| Formula | Space group | Case | Method | Remark | Highest Γ-point phonon frequency [cm⁻¹] | experiment |
|---|---|---|---|---|---|---|
| Mn13Fe3 | Amm2 | - | SevenNet-0 (machine-learned potential) | without LO-TO splitting | 295 | - |
| ZnMn<sub>4</sub>Hf | F-43m | - | PET-OMat-S (machine-learned potential) | without LO-TO splitting | 321 | - |
| Mo2SSe3 | P3m1 | -3% biaxial strain in the (0001) plane | r²SCAN+D3(BJ) | without LO-TO splitting | 452 | - |
| BiInHg<sub>2</sub>Sr | C2/m | - | MACE-MPA-0 (machine-learned potential) | without LO-TO splitting | 124 | - |
| Ti2Nb2C3 | R-3m | - | MACE-MPA-0 (machine-learned potential) | without LO-TO splitting | 683 | - |
| Sn<sub>2</sub>Rh | Fm-3m | - | PET-MAD-S 1.6 (machine-learned potential) | without LO-TO splitting | 163 | - |
| Lu<sub>5</sub>CSe<sub>4</sub> | I4/m | - | SevenNet-0 (machine-learned potential) | without LO-TO splitting | 459 | - |
| MgGeIn<sub>2</sub>O<sub>5</sub> | P3m1 | - | rev-vdW-DF2 | without LO-TO splitting | 496 | - |
| Cr<sub>2</sub>Y<sub>2</sub>Si<sub>3</sub> | C2/m | - | GGA-PBEsol | without LO-TO splitting | 411 | - |
| lutetium pyrogermanate (Lu<sub>2</sub>Ge<sub>2</sub>O<sub>7</sub>) | P4<sub>3</sub>2<sub>1</sub>2 | - | MACE-MPA-0 (machine-learned potential) | without LO-TO splitting | 830 | - |
| hexagonal chromium disilicide | - | ε_[0001] = -1%, uniaxial | r²SCAN | without LO-TO splitting | 499 | unstrained CrSi2 (P6422): highest zone-centre phonon = 456 cm⁻¹ (single crystal, 295 K, circularly polarised Raman) |
| Ni<sub>2</sub>SiGe | Fm-3m | pressurized to 8 GPa | GGA-PBEsol | without LO-TO splitting | 255 | - |